Computed values

| formula | symmetry | functional | mean atomic volume [Å3/atom] | measured |
|---|---|---|---|---|
| Ba₂SrMoO₆ | No. 14 | r2SCAN | 15.8 | - |
| orthorhombic tin monosulfide | No. 62 | optB86b-vdW | 24.4 | volume = 24.54 Å³/atom (diffraction) |
| Pt₅B₂ | No. 15 | r2SCAN+rVV10 | 12.8 | - |
| PuTl7 | Fm-3m | r2SCAN | 28.7 | - |
| Ba₅Cr₅O₁₄ | No. 164 | r2SCAN | 14.2 | - |
| Re | Fm-3m | r2SCAN | 14.8 | Re (P63/mmc): volume = 14.71 Å³/atom (diffraction) |
| Na₂PtS₂ | No. 36 | HSE06+D3 | 18.6 | - |
| K₂NaBP₂ | No. 12 | HSE06+D3 | 25.3 | volume = 27.16 Å³/atom (diffraction) |
| wurtzite zinc oxide | No. 186 | r2SCAN | 11.9 | volume = 11.80 Å³/atom (diffraction) |
| Ca2FeAlO5 | Ima2 | r2SCAN | 11.9 | - |
| TlIn3S5 | C2/m | r2SCAN | 24.3 | volume = 23.56 Å³/atom (diffraction) |
| Ba₂Cu₂HfS₅ | No. 12 | r2SCANh | 22.3 | - |
| alpha-NaFeO2-type SrHfN₂ | - | r2SCAN | 14.2 | - |
| TiHSe | No. 187 | r2SCAN+rVV10 | 12.2 | - |
| TaNb₂O₆ | No. 14 | r2SCAN | 11.7 | - |
| Pt₁₇BO₃₆ | No. 164 | optB86b-vdW | 11.6 | - |
| Bi₄SeS₅ | No. 166 | r2SCAN+rVV10 | 26.6 | - |
| Ti₄TaGe₃ | No. 140 | r2SCAN | 16.1 | - |
| Lu3SbO7 | Cmcm | r2SCANh | 12.6 | - |
| In₄GeS₄ | No. 205 | HSE06 | 26.1 | volume = 24.75 Å³/atom (diffraction) |
| Ta₄NbOs₃ | No. 47 | r2SCAN | 16.3 | - |
| Ag₂HgSiSe₄ | No. 121 | r2SCAN+rVV10 | 25.4 | - |
| LiPt₇ | No. 225 | PBEsol | 14.6 | volume = 14.41 Å³/atom (diffraction) |
| ErPaO₄ | No. 123 | r2SCAN | 12.6 | - |